DFT results

Calculations on an isolated sheet of orthorhombic GeS in Pnma (4-layer slab) with PBE0@PBE yield an ionization energy of 5.45 eV. When GeS (orthorhombic (GeS-type, Pnma)) is measured, the ionisation energy is 5.7 eV (photoemission).
Calculations on the (100) surface plane of tetragonal CsCuBr₃ in I4/mmm (14.6 Å thick) with GGA-PBEsol yield an ionization energy of 6.08 eV.